First-principles data

Calculations on V3Co2Ir intermetallic in C2/m with PET-OMat-S (machine-learned potential) yield a V/N of 12.5 A^3/atom. Calculations on Mg5Se2STe2 in Cm with MS0 yield a V/N of 28.3 A^3/atom. Measurements on unstrained Fe3Al (Fm-3m) find an ordered moment of 1.5 μB (for Fe). With SCAN, we obtain for Fe3Al in Fm-3m (-1% biaxial strain in the (001) plane) an electronic density of states near the Fermi level (within about 0.2 eV) of 0.831 states/eV per atom, a mean Fermi velocity ⟨vF⟩ of 3.225 10⁵ m/s, a spin polarisation of the electronic states near the Fermi level of -58.10 %, a maximum site-projected spin moment of 2.576 Bohr magnetons, a strain energy per atom of -4.041 meV per atom and a direction-averaged in-plane stress σip (positive for tension) of 3.107 GPa. With DFT-r2SCAN, we obtain for the magnesium zinc tin arsenide MgZnSn2As4 in Pc an average electron effective mass of 0.06 m_e. With DFT-PBEsol, we obtain for LaLu3N2Se2F2 in Cm (+1% (010) biaxial strain, out-of-plane dimension fixed) a calculated minimum direct energy gap of 1.777 eV. Measurements on Gd2O2S (P-3m1) find an ordered moment of 6.78 μB (powder, for Gd, 1.8 K, magnetisation plateau above 12 T). With DFT (LDA), we obtain for hexagonal Gd2O2S in P-3m1 a maximum site-projected spin moment of 6.877 Bohr magnetons. With DFT-HSE06, we obtain for Na2HfBr2I4 in C2/m a ρ_calc of 4.030 g/cm^3, a nearest-neighbor distance averaged over all atoms of 2.786 angstrom, a lattice parameter a of 13.02 angstrom, a lattice parameter b of 8.332 angstrom, a c of 7.607 angstrom and a β (conventional cell) of 117.1 deg. With Stillinger-Weber (force field), we obtain for ordered HgSe0.75Te0.25 in P3m1 an elastic constant C44 of 15.68 GPa, a Poisson's ratio (Hill) of 0.343, a longitudinal wave velocity of the polycrystalline aggregate of 2.929 km/s, a transverse sound velocity vt of the polycrystalline aggregate of 1.431 km/s and an elastic-constant Debye temperature TD of 154.9 K.